Calculated properties

At the DFT-HSE06 level, Ba2ZnIn (Fm-3m) shows a lowest Γ-point phonon frequency excluding acoustic modes (imaginary reported as negative) of 53.38 1/cm.
At the PET-MAD-S 1.6 (machine-learned potential) level, Cd4HgTe5 (R3m) (+4.5% shear deformation between [11-20] and [0001]) shows a lowest Γ-point phonon frequency excluding acoustic modes (imaginary reported as negative) of 17.78 1/cm.
According to DFT-HSE06, Ba2SnPbO6 (C2/m) (ε_[100] = -1%, uniaxial) has a lowest Γ-point phonon frequency excluding acoustic modes (imaginary reported as negative) of 41.34 1/cm.
According to DFT-PBEsol, ZnS (P3m1) has a lowest Γ-point phonon frequency excluding acoustic modes (imaginary reported as negative) of 33.10 1/cm, an average high-frequency dielectric constant of 6.060, a long-wavelength refractive index n_∞ averaged over polarisation directions of 2.462 and a Δn (n_e − n_o) of 0.013. When ZnS (F-43m) is measured, the electronic permittivity is 5.13. When ZnS (phase not stated) is measured, the refractive index is 2.37 (bulk value). When ZnS (wurtzite, P63mc) is measured, the size of the birefringence is 0.02.
At the DFT-HSE06 level, WMo3Ru4 (P-6m2) shows a lowest Γ-point phonon frequency excluding acoustic modes (imaginary reported as negative) of 54.87 1/cm.
According to DFT-PBEsol, MoCo3 (Pm-3m) has a lowest Γ-point phonon frequency excluding acoustic modes (imaginary reported as negative) of 174.6 1/cm.
According to DFT-HSE06, Co4PtAl5 (P4/mmm) has a lowest Γ-point phonon frequency excluding acoustic modes (imaginary reported as negative) of 58.33 1/cm.
At the DFT-HSE06 level, Mg4Sc4ZnNi (Cmmm) shows a lowest Γ-point phonon frequency excluding acoustic modes (imaginary reported as negative) of -72.17 1/cm.
According to DFT-PBEsol, iridarsenite (IrAs2) (P21/c) has a lowest Γ-point phonon frequency excluding acoustic modes (imaginary reported as negative) of 101.4 1/cm, an average κ_L at 300 K of 30.67 W/(m K) and an average lattice thermal conductivity of the isotopically pure crystal at 300 K of 30.80 W/(m K).
At the DFT-r2SCAN level, HfCuGaAl (Pmmm) shows a lowest Γ-point phonon frequency excluding acoustic modes (imaginary reported as negative) of 102.2 1/cm, an electron-phonon coupling parameter of 0.279 and an electron mean free path (EMFP) at 300 K of 12.37 nm.
According to DFT-r2SCAN, BaCa3S4 (P4/mmm) has a lowest Γ-point phonon frequency excluding acoustic modes (imaginary reported as negative) of 61.94 1/cm.
At the GFN1-xTB (tight binding) level, Al6P5As (Pmm2) shows a lowest Γ-point phonon frequency excluding acoustic modes (imaginary reported as negative) of 68.96 1/cm.
According to GFN1-xTB (tight binding), Ge3Si2C (P3m1) ((10-10) plane strained biaxially by +1%, remaining dimensions unchanged) has a lowest Γ-point phonon frequency excluding acoustic modes (imaginary reported as negative) of 58.37 1/cm.
At the PET-OMAD-S (machine-learned potential) level, SrCa3Ge4 (Cm) (ε_[100] = -2%, uniaxial) shows a lowest Γ-point phonon frequency excluding acoustic modes (imaginary reported as negative) of 85.75 1/cm.
At the PET-OMat-S (machine-learned potential) level, Cu2SnTe3 (Imm2) (under an applied pressure of 3 GPa) shows a lowest Γ-point phonon frequency excluding acoustic modes (imaginary reported as negative) of 37.79 1/cm.
At the PET-OMat-S (machine-learned potential) level, Zr2WIn (P4/mmm) shows a lowest Γ-point phonon frequency excluding acoustic modes (imaginary reported as negative) of 114.0 1/cm.
At the DFT-r2SCAN level, WPt3In2 (P4/mmm) shows a lowest Γ-point phonon frequency excluding acoustic modes (imaginary reported as negative) of 35.28 1/cm.
At the DFT-r2SCAN level, antifluorite Rb2O (Fm-3m) shows a lowest Γ-point phonon frequency excluding acoustic modes (imaginary reported as negative) of 108.0 1/cm, an average κ_L at 300 K of 2.800 W/(m K) and an average lattice thermal conductivity of the isotopically pure crystal at 300 K of 2.806 W/(m K).
According to SevenNet-0 (machine-learned potential), PdAuAgIn (P42/mmc) has a lowest Γ-point phonon frequency excluding acoustic modes (imaginary reported as negative) of 48.72 1/cm.
According to DFT-PBEsol, W3RuN4 (P-3m1) has a lowest Γ-point phonon frequency excluding acoustic modes (imaginary reported as negative) of 32.42 1/cm.
According to r2SCAN+rVV10, InSiTe3 (P-31m) has a lowest Γ-point phonon frequency excluding acoustic modes (imaginary reported as negative) of 37.74 1/cm.
At the DFT-PBEsol level, Ag2CuAl (Imm2) shows a lowest Γ-point phonon frequency excluding acoustic modes (imaginary reported as negative) of 59.08 1/cm.
At the DFT-PBEsol level, anatase-type ZrO2 (under an applied pressure of 12 GPa) shows a lowest Γ-point phonon frequency excluding acoustic modes (imaginary reported as negative) of 76.94 1/cm.
According to SevenNet-l3i5 (machine-learned potential), ZnPb2Se3 (P-3m1) has a lowest Γ-point phonon frequency excluding acoustic modes (imaginary reported as negative) of -53.94 1/cm.